Simulation summary

With HISS+SOC, we obtain for Cu3TaS2Te2 in Cmm2 (-1.5% uniaxial deformation along [010]) a calculated smallest direct gap of 2.593 eV.

Calculations on indium gallium zinc oxide in R3m (under 4 GPa) with DFT (r2SCAN) yield a calculated smallest direct gap of 1.805 eV. Measurements on InGaZnO4 (R-3m) at ambient pressure find a band gap of 3.27 eV (powder, optical gap).

With hybrid DFT (HSE06), we obtain for anatase-type ZrO2 in I41/amd (+2.4% biaxial strain in the (110) plane) a calculated smallest direct gap of 5.686 eV. In the lab, unstrained ZrO2 (monoclinic, P21/c) shows a smallest direct gap of 5.3 eV (electron energy loss spectroscopy).

With PBEsol+D3(BJ), we obtain for MgBe2Zn2Se5 in R3m a calculated smallest direct gap of 2.040 eV.

With GW (G0W0@PBE), we obtain for MgAgAs-type TiPtGe (biaxial ε_∥ = +1.5%, (110) plane) a calculated smallest direct gap of 2.028 eV.

With DD-r2SCANH, we obtain for Sr2Ca2Mg2AsP3 in Cm (+2.25% shear strain between [001] and [010]) a calculated smallest direct gap of 2.392 eV.

Calculations on CsAlTe2 in I4/mcm with DFT (LDA) yield a calculated smallest direct gap of 2.076 eV.

Calculations on TiGe2C3 in P63mc (fixed TiSi2C3 cell) with hybrid DFT (HSE06) yield a calculated smallest direct gap of 2.502 eV.